DFT results

Task: estimate the HSE06+D3(BJ) result for zirconium disulfide (P63mc, no. 186) (lattice parameters set to ZrSe2 values).
Answer: bulk modulus B 22 GPa
In the lab, ZrS2 (P-3m1) shows a bulk modulus of 32.7 GPa (powder, synchrotron XRD without pressure medium).

Q: What does HSE give for gallium(III) selenide (Pnma, no. 62)?
A: The calculated E_g (direct) is 2.122 eV and the median photon energy hν for optical transitions is 6.091 eV.
In the lab, Ga2Se3 (α, sphalerite, F-43m) shows a smallest direct gap of 2.1 eV.

Task: estimate the r²SCAN result for intermetallic PtCu (Pm-3m, no. 221).
Answer: mass per unit volume 16.01 g cm⁻³, mean nearest-neighbour distance 2.593 Å, unit cell dimension a 2.994 Å and average distance from the Cu site to its 8 nearest neighbors 2.593 Å
In experiments on PtCu (rhombohedral mineral, R-3m), the density is 15.63 g/cm³ (calculated from X-ray cell).

Task: estimate the GGA-PBEsol result for Mn5Si2Al (I4/mmm, no. 139).
Answer: bulk modulus B 203 GPa

Task: estimate the r2SCAN+rVV10 result for C2N2Te3 (Pnma, no. 62).
Answer: unit cell dimension a 10.19 Å, cell parameter along the b axis 14.62 Å, unit cell dimension c 4.741 Å, mass per unit volume 4.087 g cm⁻³, mean nearest-neighbour distance 1.644 Å and min. C–1NN distance 1.164 Å

Q: What does revTPSS give for the hafnium titanium chromium carbide HfTi3CrC5 (R3m, no. 160) (remark: doubtful: it includes the strain energy of another functional's geometry)?
A: The formation energy per atom is -0.77 eV per atom.

Task: estimate the Stillinger-Weber (force field) result for Hg3SSe2 (P3m1, no. 156).
Answer: cell volume per atom 27.1 Å³/atom

Task: estimate the vdW-DF-cx result for HgF (I4/mmm) (remark: without LO-TO splitting).
Answer: highest Γ-point phonon frequency 317 cm-1

Task: estimate the r2SCAN+D3(BJ)-ATM result for C3H9ClSi (P21/m) (at 4 GPa).
Answer: electron effective mass m* 1.07 m0

Task: estimate the GGA-PBEsol result for Na2Ga2SeTe3 (Fmm2).
Answer: mass per unit volume 5.072 g cm⁻³, mean nearest-neighbour distance 2.747 Å, unit cell dimension a 6.655 Å, cell parameter along the b axis 11.35 Å, unit cell dimension c 11.22 Å and average distance from the Na site to its 10 nearest neighbors 3.368 Å

Task: estimate the r2SCAN+D3(BJ) result for nitrosyl bromide (Pnma, no. 62).
Answer: calculated E_g (direct) 1.578 eV

Task: estimate the rVV10 result for C10H6Cl6N2O2 (P-1, no. 2).
Answer: formation energy per atom -0.30 eV per atom

Q: What does r2SCAN+rVV10 give for Ag7Ni (C2/m)?
A: The cell volume per atom is 16.1 Å³/atom.

Task: estimate the HSE result for barium hexafluoronickelate(IV) (R-3m, no. 166) (biaxial ε_∥ = +1.5%, (0001) plane).
Answer: calculated E_g (direct) 4.003 eV, m_h* (harmonic average over directions) 3.651 m0, strain energy per atom 1.130 meV/atom and mean biaxial stress (tension positive) 1.287 GPa

Q: What does GGA-PBEsol give for Cu2SiSe3 (Cc, no. 9)?
A: The electron effective mass m* is 0.06 m0.

Q: What does SevenNet-l3i5 (machine-learned potential) give for Zr2Ta2CN3 (Imm2, no. 44)?
A: The VRH shear modulus G is 96.89 GPa, the aggregate Young's modulus Y (VRH) is 252.7 GPa, the Poisson's ratio ν_H in the Hill approximation is 0.304, the longitudinal wave speed c_L in a polycrystal is 5.809 km/s, the polycrystalline transverse sound velocity is 3.083 km/s and the Debye temperature from elastic constants is 445.8 K.

Task: estimate the BEEF-vdW result for RbKSc2As2O (I4mm, no. 107).
Answer: cell volume per atom 24.9 Å³/atom

Q: What does r²SCAN give for ScBi2FeO6 (R-3)?
A: The m_h* (harmonic average over directions) is 1.593 m0 and the maximum spin magnetic moment on a single atom is 4.119 μ_B.

Q: What does r²SCAN give for antifluorite dimagnesium carbide (-1% [111] uniaxial strain)?
A: The calculated bandgap energy is 1.08 eV.

Task: estimate the r²SCAN result for MgHfO3 (P4mm).
Answer: electron effective mass m* 0.42 m0

Q: What does HSE give for the titanium telluride Ti2Te3 (R-3, no. 148)?
A: The cell volume per atom is 24.6 Å³/atom.

Task: estimate the SOGGA11 result for Mg3Sn3Se2Te4 (C2/m) (+1% uniaxial strain along [001]).
Answer: strain energy per atom 0.367 meV/atom and σ (uniaxial, tension positive) 0.483 GPa

Q: What does r²SCAN give for the yttrium cobalt tungsten oxide Y2CoWO6 (R-3, no. 148) (ferromagnetic (0001) planes stacked antiferromagnetically)?
A: The maximum spin magnetic moment on a single atom is 2.092 μ_B and the E − E(FM start) is 1.53 meV per Co atom.

Task: estimate the r²SCAN result for Ge3Se4 (C2/m, no. 12) (biaxial ε_∥ = +1.6%, (010) plane).
Answer: distance from Se to its farthest first-shell neighbor 2.847 Å and relative change in the (010) interplanar spacing -0.959 %

Q: What does LC-ωPBE give for zinc hexafluorotitanate (Fm-3m, no. 225) (external pressure of 4 GPa)?
A: The calculated bandgap energy is 12.25 eV.

Task: estimate the GGA-PBEsol result for intermetallic Ir3RuCu2 (P4mm, no. 99) (lattice parameters set to Ir3NiCu2 values).
Answer: density of states within about 0.2 eV of the Fermi energy 0.762 states/eV per atom

Q: What does r²SCAN give for Pb4SnS3Se2 (I4/mmm, no. 139)?
A: The calculated bandgap energy is 0.36 eV.

Q: What does PET-OMat-S (machine-learned potential) give for A15 niobium-germanium (Pm-3n, no. 223)?
A: The cell volume per atom is 17.3 Å³/atom.
Measurements on it find a volume of 17.25 Å³/atom (diffraction).

Q: What does r²SCAN give for the sodium iron hafnium telluride NaFeHfTe4 (Cm, no. 8)?
A: The formation energy per atom is -0.61 eV per atom.

Task: estimate the BEEF-vdW result for Ruddlesden–Popper Sr3V2O7 (I4/mmm, no. 139).
Answer: density of states within about 0.4 eV of the Fermi energy 0.411 states/eV per atom, DOS spin polarization near E_F 47.81 % and maximum spin magnetic moment on a single atom 0.722 μ_B

Task: estimate the r²SCAN result for CV2 (P-3m1, no. 164) (biaxial ε_∥ = -2%, (11-20) plane).
Answer: unit cell dimension a 2.842 Å, unit cell dimension c 4.411 Å, mass per unit volume 6.034 g cm⁻³, mean nearest-neighbour distance 1.985 Å, min. C–1NN distance 1.985 Å and distance from C to its farthest first-shell neighbor 2.015 Å
As measured, unstrained CV2 (Mo2C type, P-3m1) has a density of 5.75 g/cm³ (x-ray). As measured, unstrained CV2 (Mo2C type, pseudohexagonal, P-3m1) has a = 2.906, c = 4.597 Å.

Q: What does HSE give for the titanium selenide Ti3Se4 (C2/m, no. 12) (remark: doubtful)?
A: The calculated bandgap energy is 0.00 eV.
In the lab, Ti3Se4 (C2/m) shows a band gap of 0 eV (metallic, no gap).